Within HISS, TlHgFCl2 in P21/m is found to have a calculated band gap of 3.81 eV.

monoclinic YInSe<sub>3</sub> in Cm was studied in HSE06+D3(BJ), where its calculated band gap equals 1.62 eV.

InB3N3As in P3m1 was studied in HSEsol, where its calculated band gap equals 0.00 eV.

zinc-blende BN (+2.4% biaxial strain in the (110) plane) was studied in r2SCAN meta-GGA, where its calculated band gap equals 4.75 eV. In experiments on unstrained BN (zincblende, F-43m), the band gap is 6.4 eV (300 K, indirect).

tetragonal AgCu<sub>2</sub>SbTe<sub>4</sub> in I-42m was studied in rev-vdW-DF2, where its calculated band gap equals 0.00 eV.

In3AlP3Sb in Pmm2 was studied in r²SCAN50, where its calculated band gap equals 3.46 eV.

Within r2SCAN meta-GGA, rhombohedral Cd<sub>3</sub>HgSb<sub>4</sub>As<sub>4</sub> in R3m (+4.5% biaxial strain in the (0001) plane, other dimensions held) is found to have a calculated band gap of 0.00 eV.

trigonal BaCaAu<sub>2</sub>Bi<sub>2</sub> in P-3m1 (on the lattice of BaCaAu2Sb2) was studied in r2SCAN meta-GGA, where its calculated band gap equals 0.00 eV.

Within r²SCAN+D3(BJ), rhombohedral Ag<sub>2</sub>HfWO<sub>6</sub> in R-3 is found to have a calculated band gap of 1.94 eV.

monoclinic BaCd<sub>2</sub>Pb<sub>3</sub>S<sub>6</sub> in C2/m was studied in r2SCAN meta-GGA, where its calculated band gap equals 1.42 eV.

orthorhombic Cu<sub>2</sub>PbSeTe<sub>2</sub> in Cmc2<sub>1</sub> was studied in DFT-LDA, where its calculated band gap equals 0.00 eV.

vacancy-ordered double perovskite Rb2SnCl6 in Fm-3m was studied in DD-PBE0, where its calculated band gap equals 5.64 eV. In experiments on it, the optical gap is 4.42 eV (powder, diffuse reflectance).

Within HSEsol, Cr3N in P6322 is found to have a calculated band gap of 0.00 eV.

Within HSE06+D3(BJ), orthorhombic GeTe in Cmc2<sub>1</sub> (on the lattice of SiTe) (remark: doubtful) is found to have a calculated band gap of 0.34 eV. Experimentally, unstrained GeTe (amorphous) has an optical gap of 0.7 eV (298 K, Tauc gap).

dehydroxylated pyrophyllite (Al<sub>2</sub>Si<sub>4</sub>O<sub>11</sub>) (+0.75% biaxial strain in the (001) plane) was studied in GW (G₀W₀@PBEsol), where its calculated band gap equals 7.18 eV.

hexagonal NaAgLiSb in P6<sub>3</sub>mc was studied in HSE06 hybrid DFT, where its calculated band gap equals 0.36 eV.